Calculated properties

[PBE+U] NiVFeO4 (No. 9): cell volume per atom = 11.1 Å3/atom
[revTPSS] LiAgSe (No. 129): cell volume per atom = 17.5 Å3/atom
[DFT (PBE)] ordered Ge0.75Sn0.25 (No. 156): cell volume per atom = 27.0 Å3/atom
[MACE-MPA-0+D3(BJ) (machine-learned potential)] Ag2CdGeS4 (Pmn21): cell volume per atom = 22.8 Å3/atom
[DFT (PBEsol)] RhCo4 (No. 166), uniaxially strained by +0.5% along [0001]: cell volume per atom = 11.3 Å3/atom
[DFT (PBE)] RhCu (No. 51), uniaxially strained by +2.4% along [010]: cell volume per atom = 13.3 Å3/atom
[PET-MAD-S 1.6 (machine-learned potential)] Pb2ZrGeO6 (No. 38): cell volume per atom = 13.7 Å3/atom
[Tersoff (force field)] GeSi5 (No. 12), uniaxially strained by -2% along [010]: cell volume per atom = 20.2 Å3/atom
[SevenNet-l3i5 (machine-learned potential)] ordered In0.5Al0.5Sb (No. 31), ε_biax = -1.5% in the (100) plane: cell volume per atom = 32.6 Å3/atom
[MACE-MPA-0 (machine-learned potential)] Pt2GeSi (Pmc21), -0.75% biaxial strain in the (001) plane: cell volume per atom = 15.9 Å3/atom
[DFT (PBEsol)] Ta5N6 (No. 193), ε_biax = +1.5% in the (10-10) plane: cell volume per atom = 11.1 Å3/atom [experiment: unstrained Ta5N6 (P63/mcm): volume 10.92 Å³/atom (diffraction)]
[SevenNet-0 (machine-learned potential)] CoGe (No. 216): cell volume per atom = 18.8 Å3/atom
[PET-MAD-S 1.6+D3(BJ) (machine-learned potential)] M'-YTaO4 (P2/c), -0.8% biaxial strain in the (001) plane: cell volume per atom = 12.0 Å3/atom [experiment: unstrained YTaO4 (P2/c): volume 12.25 Å³/atom (diffraction)]
[PET-OMat-S (machine-learned potential)] Ag3Cu3In2 (No. 25): cell volume per atom = 16.7 Å3/atom
[PET-OMat-S (machine-learned potential)] LaAgV2O6 (No. 123): cell volume per atom = 11.8 Å3/atom
[DFT (PBEsol)] MnNiSb6 (No. 12): cell volume per atom = 23.5 Å3/atom
[DFT (PBE)] ZnFeO2 (No. 47): cell volume per atom = 10.2 Å3/atom
[DFT (PBE)] In3Al2As3P2 (R3m): cell volume per atom = 25.8 Å3/atom
[PET-MAD-S 1.6 (machine-learned potential)] Ag2CuSn (No. 187), under 4 GPa: cell volume per atom = 17.3 Å3/atom
[r²SCAN+D3(BJ)-ATM] BaSrHfZrO6 (P42/mmc): cell volume per atom = 14.3 Å3/atom
[LAK] Sc2GaY2N5 (I4/mmm), -0.5% uniaxial strain along [100]: cell volume per atom = 12.8 Å3/atom
[MACE-MPA-0 (machine-learned potential)] InGa2BSb4 (No. 156): cell volume per atom = 28.3 Å3/atom
[PET-OMAD-S+D3(BJ) (machine-learned potential)] BiSb3Se3Te3 (No. 160), ε_biax = -1.5% in the (001) plane: cell volume per atom = 27.3 Å3/atom
[PBE+D3(BJ)] ScB7N8 (No. 8): cell volume per atom = 9.4 Å3/atom
[MACE-MPA-0 (machine-learned potential)] Ag2S (No. 225): cell volume per atom = 20.3 Å3/atom [experiment: Ag2S (P21/c): volume 18.93 Å³/atom (diffraction)]
[r2SCAN meta-GGA] Nb3Te5Se (No. 8): cell volume per atom = 25.5 Å3/atom
[PBE+D3(BJ)] ordered GaTe0.25Se0.625S0.125 (No. 156), uniaxially strained by -1.5% along [11-20]: cell volume per atom = 25.3 Å3/atom
[DFT-LDA] InBi (No. 194): cell volume per atom = 29.5 Å3/atom [experiment: InBi (P4/nmm): volume 29.88 Å³/atom (diffraction)]
[DFT (PBE)] W6MoN7 (Cm), +1% uniaxial strain along [010]: cell volume per atom = 10.4 Å3/atom
[SevenNet-0 (machine-learned potential)] ScGe2TaO6 (No. 25): cell volume per atom = 13.7 Å3/atom
[MACE-MPA-0 (machine-learned potential)] Pt2Ni2SiGe3 (Pm), +1% biaxial strain in the (001) plane: cell volume per atom = 15.0 Å3/atom
[PBE+D3(BJ)] ordered TlGaS0.75Se1.25 (No. 156), ε_biax = -1% in the (0001) plane: cell volume per atom = 25.9 Å3/atom